Al7PAs4Sb2 (R3m)
functional: r2SCAN
D_calc: 3.723 g/cm^3
nearest-neighbor distance averaged over all atoms: 2.477 Å
lattice parameter along the a axis: 4.093 Å
c lattice constant: 70.37 Å
⟨d_NN⟩ (Al site, 4-fold coordination): 2.511 Å

LiNbO3-type ZnPbO3 (R3c)
functional: r2SCAN
V/N: 12 A^3/atom

ordered CaAl1.5Ga0.5Se4 (Pm)
functional: HSE06
calculated band gap: 3.5 eV

ordered Hf2TiSi0.5Ge1.5 (Amm2)
functional: LDA
near-Fermi-level density of states (DOS, window half-width ≈ 0.2 eV): 0.893 states/eV per atom

rock salt yttrium monoselenide, -0.8% axial strain in the [001] direction
functional: PBEsol
near-Fermi-level density of states (DOS, window half-width ≈ 0.2 eV): 0.483 states/eV per atom
average v_F: 8.575 10⁵ m/s
strain energy: 1.070 meV/atom
uniaxial stress σ (positive in tension): -1.742 GPa

CrNi3 (Pmmm), +0.5% (001) biaxial strain
functional: PBEsol
remark: doubtful
net spin moment: 0.0 μ_B/atom

full-Heusler MnCo2Al
functional: optB88-vdW
enthalpy of formation: -0.4 eV atom⁻¹
measured: MnCo2Al (alloy, Pm-3m): formation enthalpy -110.4 kJ/mol, or -0.2861 eV/atom (298 K, high-temperature direct synthesis calorimetry)

Ni8Li (I4/mmm)
functional: HSE06
enthalpy of formation: 0.0 eV atom⁻¹

LaFeO3 (lanthanum orthoferrite) (R-3c), up-up-down-down antiferromagnetic order
functional: SCAN+rVV10
net spin moment: 0.0 μ_B/atom
measured: LaFeO3 (orthorhombic perovskite, Pnma): saturation moment per atom 0.0088 μB (single crystal, in a saturating field, weak ferromagnetic moment of canted antiferromagnet)

Mn5Ge (P-62m)
functional: PBEsol
lowest optical phonon frequency at Γ (imaginary shown as negative): 146.2 cm^-1

AlAsO4 (aluminium arsenate) (P1)
functional: DD-r2SCANH
calculated band gap: 5.8 eV

Ni5Cu7 (P3m1), +1.2% (0001) biaxial strain
functional: PBEsol
out-of-plane strain ε_⊥ for the (0001) orientation: -0.777 %

NiPd5C2 (C2)
functional: r2SCAN
V/N: 13 A^3/atom

Nb2ZrTaW4Si4 (Amm2)
functional: HSE06
calculated band gap: 0.0 eV

ordered ZnPbAs0.5PSb0.5 (P1)
functional: PET-MAD-S 1.6 (machine-learned potential)
V/N: 27 A^3/atom

ZrTa2SnSe8 (P2/m), +1% axial strain in the [010] direction
functional: HSE06
calculated band gap: 0.0 eV